- SrMgFeH6 [F-43m], on the lattice of CaMgFeH6: PBEsol εs 14.2
- Ta₂TiHfN₄ [P2/m]: PBE (remark: doubtful: it includes the strain energy of another functional's geometry) formation energy per atom -1.27 eV atom⁻¹
- FePdCoMn [P4mm]: PBEsol DOS within ~0.2 eV of EF 1.008 states/eV per atom, average Fermi velocity 2.091 10⁵ m/s, spin polarisation in the vicinity of the Fermi level -42.14 %, maximum site-projected spin moment 3.386 μ_B
- RuAuAg2 [Pmm2]: PET-OMat-S (machine-learned potential) shear modulus (VRH average) 43.80 GPa, Hill-averaged Young's modulus 118.6 GPa, polycrystalline Poisson's ratio ν (Hill average) 0.354, longitudinal wave velocity of the polycrystalline aggregate 3.901 km s⁻¹, transverse acoustic velocity vT in polycrystalline form 1.852 km s⁻¹, Debye temperature from elastic constants 242.7 K
- TaRu3 [Pm-3m]: PET-OMAD-S (machine-learned potential) shear modulus (VRH average) 124.0 GPa, Hill-averaged Young's modulus 325.7 GPa, elastic modulus C11 399.2 GPa, elastic modulus C12 235.7 GPa, elastic modulus C44 164.0 GPa, polycrystalline Poisson's ratio ν (Hill average) 0.313
- InSbSeTe₂, two-dimensional structure, -0.5% in-plane biaxial strain: HSEsol calculated VBM–CBM gap 1.07 eV
- CaMgFeH6 [F-43m]: MACE-MPA-0+D3(BJ) (machine-learned potential) formation energy per atom -0.55 eV atom⁻¹
- InGaAl3As5 [R3m], +1.5% biaxial strain in the (0001) plane: PBE lattice constant a 4.178 angstrom, cell length c 50.12 angstrom, ρ_calc 4.209 g/cc, average nearest-neighbour interatomic distance 2.501 angstrom, shortest Al–neighbor distance in the first coordination shell 2.482 angstrom, maximum distance from Al to its first-shell neighbors 2.534 angstrom
- CoBaOSe [Cmcm]: SevenNet-l3i5 (machine-learned potential) (remark: without LO-TO splitting) maximum zone-center phonon frequency (no LO-TO splitting) 502 1/cm
- Ta₂KNaO₆ [R3], P = 2 GPa: PBEsol V/N 12.3 Å³/atom
- MnFePtNi5 [P4/mmm]: PBEsol DOS within ~0.2 eV of EF 0.793 states/eV per atom, spin polarisation in the vicinity of the Fermi level -32.49 %, maximum site-projected spin moment 3.270 μ_B
- wurtzite gallium(III) arsenide: B3LYP calculated VBM–CBM gap 1.66 eV [measured: GaAs (sphalerite, F-43m): band gap = 1.43 eV (at Γ)]
- AlGa₂NAs₂ [I-4m2]: r²SCAN V/N 18.4 Å³/atom
- Ta2Nb2CN3 [P4/mmm], at 2 GPa: r²SCAN DOS within ~0.2 eV of EF 0.451 states/eV per atom
- half-Heusler LiMgBi [F-43m]: r²SCAN lowest zone-center optical phonon frequency (negative if imaginary) 200.3 1/cm
- Al₂In₄B₂Sb₃As₅ [P1]: PBEsol formation energy per atom 0.07 eV atom⁻¹
- Ga₈N₅P₃ [P3m1]: PET-OMat-S (machine-learned potential) formation energy per atom -0.26 eV atom⁻¹
- NbTa₃C₄ [Pmm2], ε_[001] = +1%, uniaxial: LDA calculated VBM–CBM gap 0.00 eV
- LiRhPtBi [F-43m]: MACE-MPA-0 (machine-learned potential) V/N 17.0 Å³/atom
- B2 CuPd, P = 12 GPa: revPBE V/N 13.1 Å³/atom [measured: CuPd (Pm-3m) at ambient pressure: volume = 13.34 Å³/atom (diffraction)]
- Mn3GaN [Pm-3m], +0.8% biaxial strain in the (001) plane: PBEsol V/N 10.5 Å³/atom [measured: unstrained Mn3GaN (Pm-3m): volume = 11.85 Å³/atom (diffraction)]
- W₃Nb₃C₂N₄ [Cm]: PBE formation energy per atom -0.54 eV atom⁻¹
- SnSi4Ge5 [R3m], -2% biaxial strain in the (0001) plane: MACE-MPA-0 (machine-learned potential) energy difference ΔE with respect to the unstrained lattice 8.156 meV per atom, average in-plane stress (σxx + σyy)/2 (tensile > 0) -2.905 GPa
- SiC (carborundum) [Amm2], +3% isotropic strain within the (001) plane: Tersoff (force field) V/N 11.2 Å³/atom [measured: unstrained SiC (R3m): volume = 10.35 Å³/atom (diffraction)]